r²SCAN+rVV10 gives CuAl(001) (C2/m) grown on KMnF3(100) (Pm-3m) a shortest distance across the interface of 1.83 Å and an interfacial dipole of 1.39 eV.
r²SCAN+rVV10 gives Ca2Sn(100) (Pnma) grown on ZnSiO3(100) (C2/c) a work of separation (WoS) of 2.64 J m⁻², a shortest distance across the interface of 2.28 Å and an interfacial dipole of -0.591 eV.
r²SCAN+rVV10 predicts that PtGe2(110) (Pnnm) grown on MgWO4(110) (P2/c) (remark: this method failed a lab check: work of separation) has a work of separation (WoS) of 0.582 J m⁻².
HSE06 with spin-orbit coupling where it matters, averaged at 300 K, over all directions gives Cd2ZnS3 in Imm2 an average hole effective mass (HSE06) of 0.81 m_0.
r²SCAN+rVV10 predicts that TiGe2(111) (Fddd) grown on TaN(100) (Fm-3m) has a work of separation (WoS) of 1.92 J m⁻², a shortest distance across the interface of 2.59 Å and a work function of the film minus that of the substrate of 1.50 eV.
HSE06+SOC gives GaSb/In0.3125Ga0.6875As0.25Sb0.75 on GaSb(001) a conduction band discontinuity ΔE_c (positive if higher in the second layer) of -0.351 eV, a valence band discontinuity ΔE_v (positive if higher in the first layer) of 0.0746 eV, a calculated E_g(first layer) of 0.589 eV and a calculated E_g(second layer) of 0.313 eV.
r²SCAN+rVV10 predicts that NbRuSb(110) (F-43m) grown on SiGe(110) (F-43m) has a work of separation (WoS) of 2.40 J m⁻², a shortest distance across the interface of 2.52 Å and an interfacial dipole of -1.03 eV.
r²SCAN+rVV10 gives AlInN2(110) (Pmc2_1) [wurtzite (10-10)] grown on MgH2(101) (P4_2/mnm) a work of separation (WoS) of 1.52 J m⁻², a shortest distance across the interface of 1.72 Å and an interfacial dipole of -0.416 eV.
r²SCAN+rVV10 gives Pd2B(010) (Pnnm) grown on YF3(111) (Pnma) (remark: this method failed a lab check: work of separation) a work of separation (WoS) of 0.665 J m⁻².
r2SCAN gives Cu3Ni on amorphous SiO2 (remark: a learned potential made the glass) an eWF of 4.16 eV, a vacuum work function of the separated metal slab of 4.40 eV and an unrelaxed interfacial separation energy per unit area of 0.568 J m⁻².
r²SCAN+rVV10 with HSE06 band edges predicts that CuPd(110) on SiO2(0001) (quartz structure) has an E_c − E_F at the interface of 2.59 eV.
r²SCAN+rVV10 with HSE06 band edges predicts that the Lu2O3(100) (Ia-3)/BaNiF6(10-10) (R-3m) interface has a valence band discontinuity ΔE_v (positive if higher in the film) of 2.58 eV and a conduction band discontinuity ΔE_c (positive if higher in the film) of 4.31 eV.
r²SCAN+rVV10 predicts that Ta(100)/BiOCl monolayer has an unrelaxed separation energy per unit area of 0.834 J m⁻², a monolayer–substrate separation of 2.39 Å, a contact work function of 3.74 eV and a VL shift on addition of the two-dimensional layer of 0.327 eV.
r2SCAN gives the Ru2Si/AlP(110) metal-semiconductor junction an interfacial energy γ of 0.424 J m⁻².
r²SCAN+rVV10 gives TiH2(101) (I4/mmm) grown on TiC(100) (Fm-3m), fit 2 a work of separation (WoS) of 1.87 J m⁻², a shortest distance across the interface of 1.93 Å and a work function of the film minus that of the substrate of -0.230 eV.
r²SCAN+rVV10 predicts that TaMoN(001) (P4/nmm) grown on TbNiSb(110) (F-43m), fit 3 has a shortest distance across the interface of 1.90 Å and an interfacial dipole of -0.804 eV.
HSE06+SOC predicts that the Ge/Si1−xGex (x = 0.53125) heterojunction (substrate: Si0.1875Ge0.8125(001)) has a conduction band discontinuity ΔE_c (positive if higher in the second layer) of -0.274 eV, a valence band discontinuity ΔE_v (positive if higher in the first layer) of 0.364 eV, a calculated E_g(first layer) of 0.710 eV and a calculated E_g(second layer) of 0.800 eV.
r²SCAN+rVV10 gives Al(100) (Fm-3m) grown on KO(110) (Cmce), fit 4 (remark: this method failed a lab check: work of separation) a work of separation (WoS) of 1.43 J m⁻².
Measurements on Y1.5In0.5O3 (alloy, Ia-3) find a band gap of 4.7 eV (film, UV-vis transmission). G0W0 with the Bethe-Salpeter equation (from r²SCAN) gives Y3InO6 in Ia-3 a calculated optical energy gap from BSE on top of G0W0 of 4.16 eV, a lowest direct excitonic transition energy from G₀W₀ and the Bethe–Salpeter equation of 4.24 eV and a calculated exciton binding energy E_b accounted for in the optical band gap of 0.33 eV.
r²SCAN+rVV10 predicts that Sr2Sn(101) (Pnma) grown on TiO2(101) (P4_2/mnm), fit 2 has a work of separation (WoS) of 1.59 J m⁻², a shortest distance across the interface of 2.27 Å and an interfacial dipole of -1.71 eV.
r²SCAN+rVV10 predicts that InSe(0001) (R3m) grown on SrSiO3(11-1) (C2/c) has a work of separation (WoS) of 0.259 J m⁻², a shortest distance across the interface of 2.23 Å and an interfacial dipole of 0.277 eV.
r²SCAN+rVV10 predicts that Td-WTe2/GaS monolayer has an unrelaxed separation energy per unit area of 0.254 J m⁻², a monolayer–substrate separation of 3.27 Å, a contact work function of 4.73 eV and a VL shift on addition of the two-dimensional layer of -0.0180 eV.
r²SCAN+rVV10 gives Aea2 Si2CN4(100) on I-42d CuGaTe2(110) a work of separation (WoS) of 0.801 J m⁻², a shortest distance across the interface of 1.91 Å and an interfacial dipole of 0.704 eV.
a dielectric-dependent hybrid+SOC gives the SrTiO3/PbSnO3 heterojunction (substrate: BaTiO3(001)) a valence band discontinuity ΔE_v (positive if higher in the first layer) of -0.192 eV, a calculated E_g(first layer) of 3.37 eV and a calculated E_g(second layer) of 3.18 eV.
r²SCAN+rVV10 gives an In(101)/rutile-structured SiO2(100) stack an equilibrium interfacial distance d_0 of 3.16 Å.
r2SCAN gives the Al2O3–AlCa interface (remark: a learned potential made the glass; this method failed a lab check: effective work function on HfO₂) an eWF of 3.22 eV.
r²SCAN+rVV10 predicts that NdZn(111) (Pm-3m) grown on Co2AlSi2(0001) (P-3m1) has a work of separation (WoS) of 2.95 J m⁻², a shortest distance across the interface of 2.47 Å and a work function of the film minus that of the substrate of -1.37 eV.
r²SCAN+rVV10 predicts that TiSe(10-10) (P6_3/mmc) grown on Ac(110) (Fm-3m) has a work of separation (WoS) of 1.28 J m⁻², a shortest distance across the interface of 3.01 Å and a work function of the film minus that of the substrate of 1.14 eV.
r²SCAN+rVV10 predicts that Cr2O3(0001) (R-3c) grown on AlF3(0001) (R-3c), fit 2 has a work of separation (WoS) of 2.13 J m⁻², a shortest distance across the interface of 1.85 Å and an interfacial dipole of -2.44 eV.
r²SCAN+rVV10 with HSE06 band edges predicts that the CeO2(110) (Fm-3m)/AlAs(110) (F-43m) interface has a valence band discontinuity ΔE_v (positive if higher in the film) of -2.51 eV and a conduction band discontinuity ΔE_c (positive if higher in the film) of -1.01 eV.
r²SCAN+rVV10 predicts that TiC(100) (Fm-3m) grown on TiAlN2(001) (P4/mmm) [rock salt (100)] has a work of separation (WoS) of 4.48 J m⁻², a shortest distance across the interface of 2.06 Å and a work function of the film minus that of the substrate of 2.86 eV.
r²SCAN+rVV10 predicts that P63/mmc Ti(0001) on Cmmm BiTi8O7(010) has a work of separation (WoS) of 3.35 J m⁻², a shortest distance across the interface of 2.22 Å and a work function of the film minus that of the substrate of 1.40 eV.